Simulation summary

Q: What does DFT-r2SCAN give for tetragonal NiPt3 [#123]?
A: The elastic modulus c11 is 425 GPa, the elastic modulus c12 is 148 GPa, the elastic modulus c13 is 204 GPa, the elastic modulus c33 is 325 GPa, the elastic modulus c44 is 105 GPa and the elastic modulus c66 is 74.8 GPa.

Q: What does r²SCAN+U shifted to the HSE06 gap give for rhombohedral RbNi(SeO4)2 [#148]?
A: The long-wavelength index of refraction is 1.92, the ion-clamped dielectric constant is 3.68, the RI at 589 nm is 2.10, the zero-frequency electronic birefringence Δn(0) is 0.237, the optical anisotropy Δn (589 nm) is 0.410 and the lowest photon energy with direct absorption coefficient α_dir ≥ 1 μm⁻¹ is 2.35 eV.

Q: What does DFT-r2SCAN give for monoclinic Ca5Au5Zn2 [#12]?
A: The free-carrier plasma energy without interband screening is 3.94 eV, the lowest of the three principal unscreened plasma energies is 3.53 eV, the lowest plasmon frequency is 10.32 eV, the plasmonic quality factor −ε_1/ε_2 at 633 nm is 0.95, the solar-weighted absorptance of an optically thick sample is 32 % and the T_lum (film thickness 10 nm) is 42 %.

In the lab, SmVO4 (I41/amd) shows a volume of 13.89 Å³/atom (diffraction).
Q: What does DFT-r2SCAN give for SmVO4 [I41/a]?
A: The volume is 12.4 Å³/atom.